{"formula": "Na2O3P", "sg": "C2/m", "xc": "the Bethe-Salpeter equation (on r²SCAN's bands)", "S1 exciton binding energy (BSE) [eV]": 1.685, "first bright exciton energy above S1 [meV]": 0.000, "splitting between the lowest singlet and the first non-dark singlet [meV]": 0.000, "first bright exciton's total oscillator strength [per nm³]": 0.33, "oscillator strength of the first bright exciton along its strongest polarization direction [per nm³]": 1.0, "singlet–triplet energy gap ΔEST [meV]": 790.8}
{"formula": "F5H5Li2Mg3Rb2", "sg": "Immm", "xc": "the Bethe-Salpeter equation (on r²SCAN's bands)", "S1 exciton binding energy (BSE) [eV]": 0.963, "singlet–triplet energy gap ΔEST [meV]": 532.9, "oscillator strength of the first bright exciton along its strongest polarization direction [per nm³]": 8.4, "first bright exciton's total oscillator strength [per nm³]": 2.82, "splitting between the lowest singlet and the first non-dark singlet [meV]": 0.000, "first bright exciton energy above S1 [meV]": 0.000}
{"formula": "sodium palladium vanadium oxide Na2PdV2O7", "sg": "C2/c", "xc": "the Bethe-Salpeter equation (on r²SCAN's bands)", "S1 exciton binding energy (BSE) [eV]": 1.027, "first bright exciton energy above S1 [meV]": 973, "splitting between the lowest singlet and the first non-dark singlet [meV]": 669, "first bright exciton's total oscillator strength [per nm³]": 0.22, "oscillator strength of the first bright exciton along its strongest polarization direction [per nm³]": 0.7, "singlet–triplet energy gap ΔEST [meV]": 415.0}
{"formula": "(S4)(S6)(As4O6)2", "sg": "Cm", "xc": "the Bethe-Salpeter equation (on r²SCAN's bands)", "S1 exciton binding energy (BSE) [eV]": 1.298, "first bright exciton energy above S1 [meV]": 386, "splitting between the lowest singlet and the first non-dark singlet [meV]": 386, "first bright exciton's total oscillator strength [per nm³]": 0.31, "oscillator strength of the first bright exciton along its strongest polarization direction [per nm³]": 0.9, "singlet–triplet energy gap ΔEST [meV]": 1067.9}
{"formula": "NaDy2TaO6", "sg": "R3", "case": "gap: G0W0", "xc": "the Bethe-Salpeter equation (on r²SCAN's bands)", "S1 exciton binding energy (BSE) [eV]": 1.147, "first bright exciton energy above S1 [meV]": 328, "splitting between the lowest singlet and the first non-dark singlet [meV]": 0.000, "first bright exciton's total oscillator strength [per nm³]": 0.48, "oscillator strength of the first bright exciton along its strongest polarization direction [per nm³]": 1.4, "singlet–triplet energy gap ΔEST [meV]": 105.5}
{"formula": "thallous hexafluorophosphate (TlPF6)", "sg": "Pa-3", "xc": "the Bethe-Salpeter equation (on r²SCAN's bands)", "S1 exciton binding energy (BSE) [eV]": 1.486, "first bright exciton energy above S1 [meV]": 0.000, "splitting between the lowest singlet and the first non-dark singlet [meV]": 0.000, "first bright exciton's total oscillator strength [per nm³]": 19.41, "oscillator strength of the first bright exciton along its strongest polarization direction [per nm³]": 19.4, "singlet–triplet energy gap ΔEST [meV]": 1848.5}
{"formula": "InK11O16P4", "sg": "P1", "xc": "the Bethe-Salpeter equation (on r²SCAN's bands)", "S1 exciton binding energy (BSE) [eV]": 1.292, "singlet–triplet energy gap ΔEST [meV]": 1627.1, "oscillator strength of the first bright exciton along its strongest polarization direction [per nm³]": 3.6, "first bright exciton's total oscillator strength [per nm³]": 1.20, "splitting between the lowest singlet and the first non-dark singlet [meV]": 0.000, "first bright exciton energy above S1 [meV]": 0.000}
{"formula": "neodymium oxide fluoride (NdOF)", "sg": "Pnma", "xc": "the Bethe-Salpeter equation (on r²SCAN's bands)", "S1 exciton binding energy (BSE) [eV]": 0.728, "first bright exciton energy above S1 [meV]": 131, "splitting between the lowest singlet and the first non-dark singlet [meV]": 102, "first bright exciton's total oscillator strength [per nm³]": 1.56, "oscillator strength of the first bright exciton along its strongest polarization direction [per nm³]": 4.7, "singlet–triplet energy gap ΔEST [meV]": 47.6}
{"formula": "barium palladium oxide Ba3PdO4", "sg": "I4/mmm", "xc": "the Bethe-Salpeter equation (on r²SCAN's bands)", "S1 exciton binding energy (BSE) [eV]": 1.494, "first bright exciton energy above S1 [meV]": 1214, "splitting between the lowest singlet and the first non-dark singlet [meV]": 1214, "first bright exciton's total oscillator strength [per nm³]": 0.77, "oscillator strength of the first bright exciton along its strongest polarization direction [per nm³]": 1.2, "singlet–triplet energy gap ΔEST [meV]": 422.4}
{"formula": "tin(IV) oxide (SnO2)", "sg": "I-43m", "observed": "SnO2 (P42/mnm): exciton binding = 0.03 eV (from the exciton spectra)", "xc": "the Bethe-Salpeter equation (on r²SCAN's bands)", "S1 exciton binding energy (BSE) [eV]": 1.287, "singlet–triplet energy gap ΔEST [meV]": 410.5, "oscillator strength of the first bright exciton along its strongest polarization direction [per nm³]": 0.4, "first bright exciton's total oscillator strength [per nm³]": 0.42, "splitting between the lowest singlet and the first non-dark singlet [meV]": 0.000, "first bright exciton energy above S1 [meV]": 0.000}
{"formula": "SrI2·6H2O", "sg": "P321", "case": "gap: G0W0", "xc": "the Bethe-Salpeter equation (on r²SCAN's bands)", "S1 exciton binding energy (BSE) [eV]": 0.669, "first bright exciton energy above S1 [meV]": 0.000, "splitting between the lowest singlet and the first non-dark singlet [meV]": 0.000, "first bright exciton's total oscillator strength [per nm³]": 0.82, "oscillator strength of the first bright exciton along its strongest polarization direction [per nm³]": 2.5, "singlet–triplet energy gap ΔEST [meV]": 81.9}
{"formula": "Ba3In2O6", "sg": "I4/mmm", "xc": "the Bethe-Salpeter equation (on r²SCAN's bands)", "S1 exciton binding energy (BSE) [eV]": 0.319, "singlet–triplet energy gap ΔEST [meV]": 27.2, "oscillator strength of the first bright exciton along its strongest polarization direction [per nm³]": 1.2, "first bright exciton's total oscillator strength [per nm³]": 0.80, "splitting between the lowest singlet and the first non-dark singlet [meV]": 0.000, "energy difference ΔE between the lowest bright exciton and the lowest singlet state [meV]": 0.000}
{"formula": "Cl3F12In2P3", "sg": "R3", "case": "gap: G0W0", "xc": "the Bethe-Salpeter equation (on r²SCAN's bands)", "S1 exciton binding energy (BSE) [eV]": 2.499, "first bright exciton energy above S1 [meV]": 254, "splitting between the lowest singlet and the first non-dark singlet [meV]": 0.000, "first bright exciton's total oscillator strength [per nm³]": 0.36, "oscillator strength of the first bright exciton along its strongest polarization direction [per nm³]": 0.5, "singlet–triplet energy gap ΔEST [meV]": 1043.9}
{"formula": "ordered Hf0.25Ti0.75O2", "sg": "Cm", "case": "gap: G0W0", "xc": "the Bethe-Salpeter equation (on r²SCAN's bands)", "S1 exciton binding energy (BSE) [eV]": 0.449, "first bright exciton energy above S1 [meV]": 0.000, "splitting between the lowest singlet and the first non-dark singlet [meV]": 0.000, "first bright exciton's total oscillator strength [per nm³]": 1.50, "oscillator strength of the first bright exciton along its strongest polarization direction [per nm³]": 4.5, "singlet–triplet energy gap ΔEST [meV]": 32.6}
{"formula": "strontium dioxide (SrO2)", "sg": "P3_121", "case": "gap: G0W0", "xc": "the Bethe-Salpeter equation (on r²SCAN's bands)", "S1 exciton binding energy (BSE) [eV]": 2.559, "first bright exciton energy above S1 [meV]": 0.000, "splitting between the lowest singlet and the first non-dark singlet [meV]": 0.000, "first bright exciton's total oscillator strength [per nm³]": 0.11, "oscillator strength of the first bright exciton along its strongest polarization direction [per nm³]": 0.2, "singlet–triplet energy gap ΔEST [meV]": 1121.6}
{"formula": "Cl6GeHf", "sg": "R-3", "xc": "the Bethe-Salpeter equation (on r²SCAN's bands)", "S1 exciton binding energy (BSE) [eV]": 0.452, "first bright exciton energy above S1 [meV]": 0.000, "splitting between the lowest singlet and the first non-dark singlet [meV]": 0.000, "first bright exciton's total oscillator strength [per nm³]": 2.00, "oscillator strength of the first bright exciton along its strongest polarization direction [per nm³]": 6.0, "singlet–triplet energy gap ΔEST [meV]": 210.8}